SevenNet-l3i5 (machine-learned potential) predicts that β-quartz GeO2 has a volume per atom of 16.8 Å^3/atom. Measurements on GeO2 (P42/mnm) find a volume of 9.20 Å³/atom (diffraction).

PET-OMAD-S+D3(BJ) (machine-learned potential) predicts that GaInSSe (P3m1, no. 156) has a volume per atom of 23.8 Å^3/atom.

PBEsol predicts that HfTi2MoN2 (hafnium titanium molybdenum nitride) (C2, no. 5) has a volume per atom of 12.9 Å^3/atom.

rVV10 predicts that 3R-MoS2 has a volume per atom of 18.4 Å^3/atom. Experimentally, it has a volume of 17.73 Å³/atom (diffraction).

rigid-ion Morse (force field) predicts that cuprite Cu2O has a volume per atom of 13.0 Å^3/atom. As measured, it has a volume of 12.97 Å³/atom (diffraction).

PBEsol gives TiSe (titanium selenide) (Pnma, no. 62) a volume per atom of 16.8 Å^3/atom. In experiments on it, the volume is 17.56 Å³/atom (diffraction).

PBE+U gives Ba2ZrTiO6 (Fm-3m) a volume per atom of 14.1 Å^3/atom.

PBEsol predicts that In2GaAlAs4 (Cm) has a volume per atom of 25.4 Å^3/atom.

MACE-MPA-0 (machine-learned potential) gives BiSrSbO6 (P312, no. 149) a volume per atom of 15.9 Å^3/atom.

EAM (force field) gives intermetallic Ni2Cu3 (C2/m, no. 12) a volume per atom of 11.6 Å^3/atom.

PBEsol gives SnPb5S4Se2 (Cmmm) a volume per atom of 26.2 Å^3/atom.

PBE gives Ga3In3B2N8 (Cm, no. 8) a volume per atom of 12.1 Å^3/atom.